Simulation summary

[PW91] Ti3CN (R3m, no. 160): net spin moment = 0.00 Bohr magnetons per atom
[PBE+D3(BJ)] NaInO2 (R-3m), -1.5% uniaxial strain along [0001]: calculated direct gap Eg,dir = 2.222 eV; vs experimental value: unstrained NaInO2 (R-3m): band gap = 3.9 eV (powder)
[GW (G0W0@PBE)] BeTe (F-43m), +1.5% biaxial strain in the (001) plane: calculated bandgap = 2.58 eV; vs experimental value: unstrained BeTe (F-43m): band gap = 2.8 eV
[revPBE] rock-salt TiN (Fm-3m): density of states within about 0.2 eV of the Fermi energy = 0.406 states/eV per atom, average Fermi velocity = 7.280 10⁵ m/s
[PBE0@PBE] cubic PbF2, under 15 GPa: calculated bandgap = 6.22 eV; vs experimental value: PbF2 (CaF2 type, Fm-3m) at ambient pressure: band gap = 5.0 eV (approximate)
[MACE-MPA-0 (machine-learned potential)] Ag3Ta (Pm-3m, no. 221) (remark: without LO-TO splitting): highest Γ-point phonon frequency = 134 cm-1
[DFT-PBEsol] antifluorite Li2Te: electron effective mass = 0.35 m_0
[DFT-PBE] alpha-Sc, under 2 GPa: V/N = 23.9 Å³ per atom; vs experimental value: Sc (P63/mmc) at ambient pressure: volume = 25.00 Å³/atom (diffraction)